Computed values

We ran DFT (PBE) on CsCl-type tin antimonide and found that its DOS within ~0.2 eV of E_F is 0.598 states/eV per atom and its mean Fermi speed is 12.62 10⁵ m/s.
When wurtzite GaAs [P63mc] (+1.2% uniaxial strain along [11-20]) is calculated with DFT (PBEsol), the volume is 23 A^3/atom. Experimentally, unstrained GaAs (F-43m) has a volume of 22.59 Å³/atom (diffraction).